First-principles data

rev-vdW-DF2 run on MoO2Br2 (Cc, No. 9) finished: unit-cell parameter a = 15.54 Å, b = 3.908 Å, unit-cell parameter c = 7.650 Å, D_calc = 4.243 g/cm^3, ⟨dNN⟩ = 2.039 Å, cell angle beta (conventional cell) = 104.1 deg [lab value: a = 15.223, b = 3.906, c = 7.711 Å (295 K, on the paper's own axes)]